Computed values

PET-OMat-S (machine-learned potential) gives tetragonal Ba4CuAuBi2 (P4/mmm, no. 123) an atomic volume of 37 Å3/atom.
PET-OMat-S (machine-learned potential) predicts that B2 ScRh (Pm-3m, no. 221) has an atomic volume of 17 Å3/atom. In experiments on it, the volume is 16.45 Å³/atom (diffraction).
PBEsol predicts that orthorhombic Ag2TiSSe2 (Cmc2_1, no. 36) has an atomic volume of 22 Å3/atom.
PBEsol predicts that trigonal LaTaSbO6 (P312, no. 149) has an atomic volume of 14 Å3/atom.
r2SCAN gives hexagonal Ag3Sn (P6_3/mmc, no. 194) ((10-10) biaxial strain, ε = +1.6%) an atomic volume of 19 Å3/atom. Experiment gives unstrained Ag3Sn (Pmmn) a volume of 18.49 Å³/atom (diffraction).
GAM gives rhombohedral TiV3C3 (R3m, no. 160) ((0001) biaxial strain, ε = -1.5%) an atomic volume of 10 Å3/atom.
PET-OMat-S (machine-learned potential) predicts that MnRh2WO8 (Cmmm) has an atomic volume of 11 Å3/atom.
r2SCAN predicts that tetragonal AgPt4Zn3 (I4/mmm, no. 139) has an atomic volume of 15 Å3/atom.
PBEsol predicts that hexagonal ZrCuSi (P6_3/mmc, no. 194) has an atomic volume of 15 Å3/atom.
PBEsol predicts that CrSi (P213) (+1.5% biaxial strain in the (110) plane) has an atomic volume of 12 Å3/atom. In experiments on unstrained CrSi (P213), the volume is 12.33 Å³/atom (diffraction).
PBEsol gives hexagonal Pt2Ge3 (P6_3/mmc, no. 194) an atomic volume of 18 Å3/atom.
MACE-MPA-0 (machine-learned potential) predicts that Cu4O3 (I41/amd) (+0.75% uniaxial strain along [100]) has an atomic volume of 12 Å3/atom. When unstrained Cu4O3 (I41/amd) is measured, the volume is 12.09 Å³/atom (diffraction).
MACE-MPA-0 (machine-learned potential) predicts that trigonal TiMo2CrN4 (P3m1, no. 156) has an atomic volume of 10 Å3/atom.
PBEsol gives ZnAl2SnN4 (Pm) an atomic volume of 12 Å3/atom.
r2SCAN gives epsilon-Co (P4_132, no. 213) an atomic volume of 11 Å3/atom. In the lab, Co (Fm-3m) shows a volume of 11.17 Å³/atom (diffraction).
PET-OMAD-S (machine-learned potential) gives orthorhombic Y2ScAlN4 (Cmmm, no. 65) an atomic volume of 12 Å3/atom.
r2SCAN predicts that rhombohedral GaAl4P2As3 (R3m, no. 160) has an atomic volume of 22 Å3/atom.
rVV10 predicts that triclinic C28H14I2N4 (P-1, no. 2) has an atomic volume of 11 Å3/atom.
MACE-MPA-0+D3(BJ) (machine-learned potential) gives YScN2 (C2) an atomic volume of 13 Å3/atom.
r2SCAN gives CdO (Fm-3m) an atomic volume of 13 Å3/atom. Experimentally, it has a volume of 12.95 Å³/atom (diffraction).
MACE-MPA-0 (machine-learned potential) gives orthorhombic Sr2Al2O5 (Immm, no. 71) an atomic volume of 20 Å3/atom.
BEEF-vdW gives NbV4Co5 (P4/mmm) an atomic volume of 12 Å3/atom.
MS2 gives cubic Ta3TiC4 (Pm-3m, no. 221) an atomic volume of 11 Å3/atom.
OFR2 predicts that cubic ZrB12 (Fm-3m, no. 225) ((111) biaxial strain, ε = -1.2%) has an atomic volume of 8 Å3/atom. When unstrained ZrB12 (Fm-3m) is measured, the volume is 7.82 Å³/atom (293 K, diffraction).
PBEsol predicts that monoclinic Ca4Sn2S3O5 (Pm, no. 6) ((001) biaxial strain, ε = -0.5%) has an atomic volume of 17 Å3/atom.
rev-vdW-DF2 predicts that orthorhombic ScHSSe (Cmc2_1, no. 36) ((010) biaxial strain, ε = +2%) has an atomic volume of 22 Å3/atom.
HSE06 gives rhombohedral ZnSe (R3m, no. 160) ((0001) biaxial strain, ε = +0.5%) an atomic volume of 23 Å3/atom. When unstrained ZnSe (F-43m) is measured, the volume is 22.55 Å³/atom (diffraction).
rVV10 gives C7H5NO5 (P-1) (-1.6% biaxial strain in the (100) plane) an atomic volume of 10 Å3/atom. Experiment gives unstrained C7H5NO5 (P-1) a volume of 10.21 Å³/atom (298 K, diffraction).
rev-vdW-DF2 gives monoclinic AuCl3 (P2_1/c, no. 14) an atomic volume of 26 Å3/atom. Experiment gives it a volume of 26.81 Å³/atom (diffraction).
r2SCAN predicts that monoclinic Ti6AlGa2N3 (C2/m, no. 12) (C2/m chemical order, 67% hetero-pairs) has an atomic volume of 13 Å3/atom.
r2SCAN gives MoAg7 (I4/mmm) (remark: not the ground state) an atomic volume of 18 Å3/atom.
PET-OMat-S (machine-learned potential) gives triclinic BaSrY2O5 (P-1, no. 2) ((001) biaxial strain, ε = -0.75%) an atomic volume of 17 Å3/atom.